ordered MgS<sub>0.5</sub>Se<sub>0.5</sub> in P-4m2, tetragonal, uniaxial [001] strain of -0.8% by PBEsol -> lowest optical phonon at the zone centre (negative if imaginary) 97.18 cm⁻¹, mean electronic relative permittivity 4.437, long-wavelength refractive index (mean over directions) 2.107, birefringence (extraordinary less ordinary index) 0.000
HAlO2 in Cmc21 by PBE+D3(BJ) -> lowest optical phonon at the zone centre (negative if imaginary) 228.9 cm⁻¹, mean electronic relative permittivity 2.905, long-wavelength refractive index (mean over directions) 1.704 [expt.: refractive index 1.652 (at 589 nm, middle principal value, optical mineralogy)]